LDA run on Sc4BAs2 in No. 139 finished: calculated VBM–CBM gap = 0.00 eV
rev-vdW-DF2 run on N (elemental nitrogen) in No. 2, under 3 GPa finished: calculated minimum vertical band gap = 6.496 eV [lab value: N2 (Pa-3): optical gap 8.5 eV (film, 6 K, VUV absorption)]
DD-r²SCANH run on ordered Hf0.5Zr0.25Ti0.25O2 in No. 12, ε_biax = +1% in the (001) plane finished: calculated VBM–CBM gap = 4.56 eV
HSE06+D3 run on C24H15F6O8BiS8 in P-1 finished: calculated minimum vertical band gap = 0.891 eV
SOGGA11 run on calcium bismuth oxide Ca5Bi2O2 in No. 123, ε_biax = +3.6% in the (001) plane finished: absorption edge at α = 10 μm⁻¹ = 1.806 eV, reflectivity R(λ = 589 nm) = 32.44 %, real refractive index (589 nm) = 3.388, extinction coefficient at 589 nm = 0.897, real refractive index (193 nm) = 0.951, extinction coefficient at 193 nm = 1.509
PET-OMat-S (machine-learned potential) run on intermetallic MoMnFeGa in No. 216 finished: E_form = -0.07 eV atom⁻¹
EV93 run on LaAsO4 (lanthanum orthoarsenate) in No. 141, with the lattice vectors of LaVO4 finished: average electron effective mass = 0.83 m_e
HSE06 run on CoNiP in P4/nmm, -1.5% biaxial strain in the (100) plane (remark: doubtful: the average over energy may be far from the value at the Fermi level itself, and can even change the other way) finished: mean density of states in a window of roughly ±0.2 eV centred on EF = 0.073 states/eV per atom
r2SCAN run on Ba2MgN6C6O6 in R-3 (remark: doubtful) finished: mh* (harmonic average over directions) = 4.521 m_e
rev-vdW-DF2 run on O1-nickel(IV) oxide (remark: doubtful: it relaxed to a cell whose proportions differ from the given one's by over 8%) finished: average electron effective mass = 0.75 m_e
r²SCAN+rVV10 run on intermetallic NbVPt14 in No. 2 (remark: doubtful: it includes the strain energy of another functional's geometry) finished: E_form = -0.35 eV atom⁻¹
mBEEF run on intermetallic LuCoGa5 in No. 123 finished: V/N = 16.3 Å3/atom